We ran rev-vdW-DF2 on γ-GeTe (space group Pnma) and found that its atomic volume is 29.6 Å3/atom. Measurements on GeTe (Fm-3m) find a volume of 27.27 Å³/atom (diffraction). We ran DFT-PBE on AgCoO2 (space group P63mc, hexagonal) and found that its atomic volume is 11.0 Å3/atom. We ran DFT (LDA) on R8 Si and found that its atomic volume is 17.7 Å3/atom. Experimentally, Si (Fd-3m) has a volume of 20.02 Å³/atom (298 K, diffraction). We ran MACE-MPA-0 (machine-learned potential) on MoW2N3 (space group I4/mmm) and found that its atomic volume is 10.4 Å3/atom. When TiCoSi (space group P-62m, hexagonal) (-4.5% isotropic strain within the (0001) plane) is calculated with DFT-PBEsol, the atomic volume is 12.0 Å3/atom. When NbV2MoS6 (space group R3, rhombohedral) is calculated with DFT-PBEsol, the atomic volume is 16.1 Å3/atom. We ran PET-MAD-S 1.6 (machine-learned potential) on ordered Sn0.0625Ge0.0625Si0.875 (space group P-42m, tetragonal) and found that its atomic volume is 21.1 Å3/atom. When CsMgF3 (space group Pm-3m) is calculated with DFT-PBE, the atomic volume is 15.6 Å3/atom.